Computed values

formula	symmetry	system	functional	remark	result	lab value
tetragonal Ba$_5$In	P4/mmm	-	MACE-MPA-0 (machine-learned potential)	-	lowest optical phonon at the zone centre (negative if imaginary) 25.99 cm⁻¹	-
cubic Mo$_6$RhCu	Pm$\bar{3}$	-	MACE-MPA-0 (machine-learned potential)	-	volume 15.2 Å³ per atom	-
orthorhombic FeBi$_2$	Pnnm	-	DFT (r2SCAN)	-	energy of formation 0.31 eV per atom	-
hexagonal CoMoN$_2$	P6$_3$mc	-	PBEsol+SOC	-	density of states within about 0.2 eV of the Fermi level 0.638 states/eV per atom; largest spin moment on one atom 0.739 μB; largest orbital moment on one atom, in size 0.045 μB	-
orthorhombic W$_5$Au	Cmmm	using the Ta$_5$Au cell parameters	hybrid DFT (HSE06)	without LO-TO splitting	top optical phonon 171 cm⁻¹	-
Ga2AlN2As	Imm2	-	mBEEF	-	volume 14.3 Å³ per atom	-
orthorhombic RbKAu$_2$SeS	Amm2	+1% (001) biaxial strain, out-of-plane dimension fixed	rev-vdW-DF2	-	calculated smallest direct gap 2.008 eV	-
orthorhombic barium carbonate (BaCO$_3$)	Imm2	-	hybrid DFT (HSE06)	-	calculated smallest direct gap 6.015 eV	-
monoclinic BaSr$_2$CaSe$_2$S$_2$	P2/m	-	DFT (PBEsol)	-	mean electronic relative permittivity 5.289; long-wavelength refractive index (mean over directions) 2.300	-
SrCaTe2	P4/mmm	-	DFT (PBEsol)	-	volume 33.7 Å³ per atom	-
tetragonal Mg$_2$AuAg	I$\bar{4}$m2	-	DFT (r2SCAN)	-	density of states within about 0.2 eV of the Fermi level 0.194 states/eV per atom; mean Fermi velocity 11.42 10⁵ m/s; Drude plasma energy (mean over directions) 6.548 eV; Drude plasma energy (in the basal plane) 7.156 eV; Drude plasma energy (along c) 5.121 eV; resistivity times mean free path, ρλ (mean over directions) 14.25 10⁻¹⁶ Ω m²	-
tetragonal In$_2$SnS	I$\bar{4}$2d	+0.75% uniaxial deformation along [110]	DFT (r2SCAN)	-	lattice constant a 6.257 Å; lattice constant c 12.73 Å; density 5.068 g/cm³; mean distance to the nearest neighbour 2.695 Å; shortest distance from S to its first shell of neighbours 2.666 Å; longest distance from S to its first shell of neighbours 2.670 Å	-
orthorhombic La$_2$WN$_4$	Fddd	-	hybrid DFT (HSE06)	-	calculated smallest direct gap 2.617 eV	-
hexagonal SnPt$_3$Ge$_2$	P6/mmm	-	MS0	doubtful	density of states within about 0.2 eV of the Fermi level 0.663 states/eV per atom	-
hexagonal ZnSn	P$\bar{6}$m2	-	DFT (PBEsol)	-	resistivity times mean free path, ρλ (in the basal plane) 6.775 10⁻¹⁶ Ω m²; resistivity times mean free path, ρλ (along c) 6.923 10⁻¹⁶ Ω m²	-
monoclinic K$_3$Sc$_3$Se$_2$STe$_3$	Cm	-	DFT-LDA	-	calculated band gap 0.53 eV	-
trigonal Cu$_3$In$_3$SeS$_5$	P31m	-	hybrid DFT (HSE06)	-	calculated band gap 0.00 eV	-
RhSn2	Fm-3m	-	DFT (PBEsol)	-	energy of formation -0.45 eV per atom	-
orthorhombic Ti$_6$HfNb$_2$In$_3$	Cmmm	(001) biaxial strain, ε = +2.4%	DFT (r2SCAN)	-	longest distance from Ti to its first shell of neighbours 3.518 Å; strain normal to the (001) plane -2.669 %	-
tetragonal Al$_4$AsSb$_3$	P$\bar{4}$m2	-	DFT (PBEsol)	-	calculated smallest direct gap 0.829 eV	-
monoclinic Na$_2$LaBiTe$_4$	P2/m	-	OFR2	-	hole mass (harmonic mean over directions) 0.405 m_e	-
Hf2ZnIn	P4/mmm	-	DFT (r2SCAN)	-	lattice constant a 3.051 Å; lattice constant c 8.378 Å; density 11.44 g/cm³; mean distance to the nearest neighbour 2.917 Å; mean distance from Hf to its 12 nearest neighbours 3.024 Å	-
Ta2Mn	I4/mmm	-	hybrid DFT (HSE06)	-	elastic Debye temperature 399.1 K	-
monoclinic TiHfMoSi$_6$	P2	-	DFT (PBEsol)	-	lowest optical phonon at the zone centre (negative if imaginary) 112.7 cm⁻¹; electron-phonon coupling constant λ 0.224; electrons' mean free path at 300 K 14.16 nm	-
cubic Ra$_2$YPO$_6$	Fm$\bar{3}$m	-	PET-MAD-S 1.6 (machine-learned potential)	without LO-TO splitting	top optical phonon 659 cm⁻¹	-
rhombohedral ScGaN$_2$	R$\bar{3}$m	-2% uniaxial deformation along [0001]	PET-OMat-S+D3(BJ) (machine-learned potential)	-	energy relative to the unstrained cell 4.510 meV/atom; uniaxial stress, positive in tension -6.995 GPa	-
rhombohedral Sn$_2$Si$_3$C$_4$Ge	R3m	4.5 GPa	hybrid DFT (HSE06)	-	density of states within about 0.2 eV of the Fermi level 0.085 states/eV per atom	-
monoclinic Pt$_4$Pd$_3$Au$_5$	Cm	-	hybrid DFT (HSE06)	-	energy of formation -0.05 eV per atom	-
cubic IrCoCuAl	F$\bar{4}$3m	-	SOGGA11	-	lowest optical phonon at the zone centre (negative if imaginary) 151.2 cm⁻¹	-
rhombohedral SrNiSi$_2$	R3m	-	DFT (r2SCAN)	-	lattice constant a 3.912 Å; lattice constant c 17.46 Å; density 4.359 g/cm³; mean distance to the nearest neighbour 2.540 Å	-
tetragonal CuAl$_2$AsS$_2$	I$\bar{4}$m2	-	TASK	-	hole mass (harmonic mean over directions) 0.794 m_e	-
orthorhombic SrCu$_2$O$_3$	Cmmm	-	DFT (PBEsol)	-	lattice constant a 3.911 Å; lattice constant b 11.42 Å; lattice constant c 3.494 Å; density 5.590 g/cm³; mean distance to the nearest neighbour 2.006 Å; longest distance from Cu to its first shell of neighbours 1.956 Å	a = 3.931, b = 11.563, c = 3.493 Å (powder, diffraction, on the paper's own axes)